Calculated properties

At the r2SCAN level, BaAl2O4 (space group P-31m, #162) shows a bulk modulus B0 of 97 GPa. At the r2SCAN level, Fe4GeAs (space group P-62m) shows a bulk modulus B0 of 79 GPa. According to r2SCAN, GdHf6TaO16 (space group P1) has a bulk modulus B0 of 148 GPa. According to r²SCAN+rVV10, Cd7S6Cl2 (space group P-4m2) has a bulk modulus B0 of 39 GPa. According to r2SCAN, Cs2CeO3 (space group Cmc2_1, #36) has a bulk modulus B0 of 37 GPa. At the r2SCAN level, K2MgB4N4H20 (space group I4_1/a, #88) shows a bulk modulus B0 of 14 GPa. According to r2SCAN, WO3 (space group P-3, #147) has a bulk modulus B0 of 68 GPa. In the lab, WO3 (P21/c) shows a bulk modulus of 27 GPa. At the r2SCAN level, Ti2CdN (space group P6_3/mmc, #194) shows a bulk modulus B0 of 142 GPa. According to r²SCAN+rVV10, Ag2ZnSnTe3S (space group Cm) has a bulk modulus B0 of 50 GPa. According to r2SCAN, TiTaCo3Ga (space group P3m1) has a bulk modulus B0 of 197 GPa. According to r2SCAN, MoSi2CN3 (space group Pnma, #62) has a bulk modulus B0 of 104 GPa. According to r²SCAN+U, ZnFe2O4 (space group P2_1/m, #11) has a bulk modulus B0 of 119 GPa. In experiments on ZnFe2O4 (franklinite, Fd-3m), the bulk modulus is 182.4 GPa (single crystal, adiabatic, synthetic crystal, ultrasonic). At the r2SCAN level, V3GaC2 (space group P6_3/mmc, #194) shows a bulk modulus B0 of 216 GPa. According to r2SCAN, Sc3GeS2 (space group Immm, #71) has a bulk modulus B0 of 94 GPa. According to r²SCAN+rVV10, ZnIn2GeP4 (space group I-42m, #121) has a bulk modulus B0 of 77 GPa. According to r2SCAN, TaWB2 (space group C2/m) has a bulk modulus B0 of 329 GPa. In the lab, Ta0.5W0.5B (alloy, Cmcm) shows a bulk modulus of 337 GPa (radial X-ray diffraction in a diamond-anvil cell). At the r2SCAN level, PtZn3 (space group I4/mmm, #139) shows a bulk modulus B0 of 149 GPa. According to r2SCAN, TaMnGa4Al2 (space group P4/nmm, #129) has a bulk modulus B0 of 98 GPa. According to r²SCAN+rVV10, AlGeTe (space group P-3m1, #164) has a bulk modulus B0 of 32 GPa. At the r2SCAN level, CaGe2O5 (space group P-1, #2) shows a bulk modulus B0 of 136 GPa. At the r2SCAN level, Rh4CuZn5 (space group P4/m) shows a bulk modulus B0 of 179 GPa. According to r2SCAN, K2Y3BO4N2 (space group R-3m, #166) has a bulk modulus B0 of 93 GPa. According to r²SCAN+rVV10, Cs6Tl2YTe4F23 (space group P-1, #2) has a bulk modulus B0 of 16 GPa. According to r2SCAN, Sc3Mo8N16 (space group P6_3/mmc, #194) has a bulk modulus B0 of 293 GPa. According to r2SCAN, La2ThScNi4 (space group P2_1/m, #11) has a bulk modulus B0 of 60 GPa. According to PBEsol, CsBi6Hf15N12 (space group P-31m) has a bulk modulus B0 of 75 GPa. According to r2SCAN, Hf3Tl2C2 (space group P-3m1) has a bulk modulus B0 of 127 GPa. At the r²SCAN+rVV10 level, ThMo6Se3S5 (space group R3, #146) shows a bulk modulus B0 of 104 GPa. At the r2SCAN level, MgZrN2 (space group R3m) shows a bulk modulus B0 of 175 GPa. According to r2SCAN, CsSiAsTe (space group P-1, #2) has a bulk modulus B0 of 13 GPa. At the r2SCAN level, TaCoGe (space group F-43m, #216) shows a bulk modulus B0 of 206 GPa. At the r²SCAN+rVV10 level, Li6MgTe4 (space group Cmcm, #63) shows a bulk modulus B0 of 26 GPa.